Computed values

Compound & Symmetry & Method & Remark & Result & measured \\
\hline
farringtonite tribasic magnesium phosphate & - & B3LYP & - & calculated bandgap 7.3 eV & - \\
orthorhombic dineodymium tritelluride & Pnma & HSE06 & - & ΔH$_{f}$ -1.7 eV per atom & Nd2Te3 (phase not stated): formation enthalpy = -190 kcal/mol (298 K) \\
chalcopyrite TlCuSe$_{2}$ & - & SCAN & - & atomic volume 25 Å3/atom & volume = 24.81 Å³/atom (diffraction) \\
rutile germanium oxide & P4$_{2}$/mnm & AM05 & - & shear modulus (isotropic average) 133 GPa; E$_{iso}$ 332 GPa; Poisson's ratio of a randomly oriented polycrystal 0.252; elastic stiffness constant C$_{11}$ 286 GPa; elastic stiffness constant C$_{12}$ 160 GPa; elastic stiffness constant C$_{13}$ 165 GPa & shear modulus = 150.8 GPa (rutile structure, 298 K, isotropic average), Young's modulus = 378 GPa (tetragonal), Poisson's ratio = 0.26 (tetragonal), C11 = 337.2 GPa (rutile structure, 298 K), C12 = 188.2 GPa (single crystal, ultrasonics), C13 = 187.4 GPa (single crystal, ultrasonics) \\
cubic trivanadium silicide & - & r2SCAN+rVV10 & - & atomic volume 13 Å3/atom & volume = 13.03 Å³/atom (diffraction) \\
fluorite-type SrCl2 & Fm-3m & AM05 & - & elastic stiffness constant C$_{33}$ 68.5 GPa; elastic stiffness constant C$_{44}$ 9.5 GPa; elastic stiffness constant C$_{66}$ 9.5 GPa & C44 = 9.45 GPa (fluorite, single crystal, 300 K, ultrasonic) \\
monoclinic tin hexaselenohypodiphosphate & P2$_{1}$/c & BLYP & it relaxed far from the starting structure & atomic volume 32 Å3/atom & volume = 25.23 Å³/atom (diffraction) \\
gamma(H)-Bi$_{2}$MoO$_{6}$ & - & r2SCAN+D3 & D3 may have made this false; of the electrons alone, at long wavelengths & refractive index n 2.28; birefringence Δn 0.0292 & - \\
tetragonal diiron arsenide & P4/nmm & rVV10 & - & shear modulus (isotropic average) 35.2 GPa; E$_{iso}$ 97.1 GPa; Poisson's ratio of a randomly oriented polycrystal 0.379; elastic stiffness constant C$_{11}$ 172 GPa; elastic stiffness constant C$_{12}$ 82.9 GPa; elastic stiffness constant C$_{13}$ 117 GPa & - \\
PrH2 & Fm-3m & LAK & - & atomic volume 15 Å3/atom & volume = 13.80 Å³/atom (diffraction) \\
rock-salt CrN & Fm-3m & vdW-DF-cx & the same as without the splitting, since it is a metal in vdW-DF-cx & maximum phonon frequency at Γ with the non-analytical term correction 552 cm⁻¹ & - \\
ThOS & P4/nmm & HSE06 & - & calculated bandgap 2.0 eV & band gap = 2.22 eV (single crystal, single-crystal optical absorption) \\